Calculated properties

| compound | space group | case | functional | remark | result | measured |
|---|---|---|---|---|---|---|
| CdPb4Se3Te2 | Cm | - | HISS | - | calculated minimum direct band gap 1.407 eV; direction-averaged hole mass mh (harmonic mean) 0.181 m_0 | - |
| tetragonal Ti3Mo4 | I4/mmm | (001) plane strained biaxially by -0.8% | r2SCAN meta-GGA | - | density of states within about 0.2 eV of the Fermi energy 0.982 states/eV per atom; E_strain 2.343 meV/atom; average in-plane stress (tensile positive) -2.941 GPa | - |
| orthorhombic C3S2 (tricarbon disulfide) | Cmce | [100]–[010] shear strain: +3% | PBE0 | - | calculated minimum direct band gap 3.627 eV | - |
| GeBi2Te4 | R-3m | -1.2% uniaxial strain along [11-20] | r²SCAN+rVV10 | - | direction-averaged hole mass mh (harmonic mean) 0.167 m_0; E_strain 0.891 meV/atom; uniaxial normal stress (compression negative) -0.723 GPa | - |
| cubic Mg3CuN | Pm-3m | - | r2SCAN meta-GGA | - | Poisson's ratio from the Hill-averaged bulk and shear moduli 0.235; longitudinal wave velocity of the polycrystalline aggregate 6.784 km s⁻¹; vt (polycrystal) 3.993 km s⁻¹; θD from the mean sound velocity 536.1 K | - |
| cubic LuCr4Cu3O12 | Im-3 | - | PBEsol+DMFT | - | max. long-lived d moment (PM state) 2.229 μ_B; max. instantaneous d moment 2.595 μ_B | - |
| tetragonal Pt4Rh | I4/m | - | SevenNet-l3i5 (machine-learned potential) | without LO-TO splitting | highest-frequency Γ mode without LO–TO splitting 145 cm^-1 | - |
| cubic ZnCu7 | Fm-3m | - | DFT (PBEsol) | - | E_f 0.0 eV per atom | - |
| trigonal Hf2ZrNbS8 | P3m1 | uniaxial strain ε = -1.6% along [1-100] | r²SCAN+D3(BJ) | - | average volume per atom 21 Å^3/atom | - |
| cubic lanthanum aluminum oxide | Pm-3m | - | revM06 | - | average volume per atom 11 Å^3/atom | volume 11.08 Å³/atom (diffraction) |
| rhombohedral Hf7Co6 | R-3m | at the lattice parameters of Nb7Co6 | DFT (PBEsol) | - | density of states within about 0.4 eV of the Fermi energy 0.860 states/eV per atom | - |
| tetragonal Ga2Al3N4P | I-4m2 | - | PET-OMAD-S (machine-learned potential) | - | elastic constant C44 111.5 GPa; Poisson's ratio from the Hill-averaged bulk and shear moduli 0.290; theoretical Vickers hardness (Hv, empirical model) 11.79 GPa; longitudinal wave velocity of the polycrystalline aggregate 7.950 km s⁻¹; vt (polycrystal) 4.323 km s⁻¹; θD from the mean sound velocity 623.4 K | - |
| tetragonal Pt4Se | P-421c | - | r2SCAN meta-GGA | - | average volume per atom 16 Å^3/atom | - |
| tetragonal Sn5SSe4 | I4/m | - | r2SCAN meta-GGA | - | average volume per atom 27 Å^3/atom | - |
| hexagonal Cd2WMoN4 | P-6m2 | - | r2SCAN meta-GGA | - | density of states within about 0.2 eV of the Fermi energy 0.104 states/eV per atom | - |
| monoclinic La4Bi3Te | P2/c | - | PET-OMAD-S (machine-learned potential) | doubtful: it relaxed to a cell whose proportions differ from the given one's by over 8% | E_f -1.0 eV per atom | - |
| tetragonal BaPbTa2O6 | P4/mmm | (001) plane strained biaxially by +1% | r2SCAN meta-GGA | - | relative change in the (001) interplanar spacing -0.610 % | - |
| monoclinic BaYBS4 | C2/m | - | PET-MAD-S 1.6+D3(BJ) (machine-learned potential) | - | average volume per atom 23 Å^3/atom | - |
| hexagonal Ti4Ni3 | P6/mmm | - | r2SCAN meta-GGA | - | average volume per atom 14 Å^3/atom | - |
| orthorhombic HfVCr2N2 | Amm2 | at the lattice parameters of HfVMo2N2 | v2-sregTM | doubtful | net magnetic moment μ 0.5 μB per atom | - |
| Ni2Cu7 | Immm | - | r2SCAN meta-GGA | - | average volume per atom 11 Å^3/atom | - |
| triclinic C18H16Cl2N4O2S2 | P-1 | - | HSE06+D3 | - | calculated band gap Eg 3.6 eV | - |
| ZrB12 | Fm-3m | - | CHGNet 0.3.0 (machine-learned potential) | - | average volume per atom 8 Å^3/atom | volume 7.81 Å³/atom (140 K, diffraction) |
| cubic MgIrLi2 | F-43m | - | DFT (PBEsol) | - | density of states within about 0.2 eV of the Fermi energy 0.332 states/eV per atom; Voigt–Reuss–Hill shear modulus 25.29 GPa; Young's modulus E in the Hill approximation 67.62 GPa; E − E(I4/mmm) -40.90 meV/atom; Poisson's ratio from the Hill-averaged bulk and shear moduli 0.337 | - |
| monoclinic Ti5Rh | C2/m | - | MACE-MPA-0 (machine-learned potential) | - | softest optical mode frequency at q = 0 (negative if unstable) 95.54 cm^-1 | - |
| tetragonal Au2ZnGa3 | P42/mcm | - | HSE06 hybrid DFT | - | density of states within about 0.4 eV of the Fermi energy 0.319 states/eV per atom | - |
| C6H8B2Se4 | P-1 | - | rVV10 | - | E_f -0.1 eV per atom | - |
| AgSbTe2 | R-3m | - | HSE12 | - | calculated band gap Eg 0.0 eV | AgSbTe2 (Fm-3m): band gap 0.01 eV (very narrow gap, indirect) |
| rhombohedral MgLa2CrO6 | R-3 | - | DFT (PBEsol) | - | power reflection coefficient at 589 nm 18.83 %; refractive index at 589 nm 2.522; optical extinction coefficient at a wavelength of 589 nm 0.156; refractive index at 193 nm 2.094; optical extinction coefficient at a wavelength of 193 nm 1.222 | - |
| orthorhombic NaCa2BiO5 | Immm | - | DFT (PBEsol) | doubtful: two programs disagree under PBEsol | direction-averaged hole mass mh (harmonic mean) 2.027 m_0 | - |
| monoclinic ScCrW4 | Cm | - | HSE12 | - | density of states within about 0.2 eV of the Fermi energy 0.495 states/eV per atom | - |
| cubic YAgCuSn | F-43m | - | MACE-MPA-0 (machine-learned potential) | - | softest optical mode frequency at q = 0 (negative if unstable) 79.95 cm^-1 | - |